Computed values

crystal & symmetry & system & method & volume [Å³/atom] & lab value \\
\hline
K2S2O5 & P21/m & - & r²SCAN & 17.6 & volume 17.50 Å³/atom (diffraction) \\
Al2NP & P3m1 & (0001) in-plane biaxial strain of -0.5% & r²SCAN & 14.9 & - \\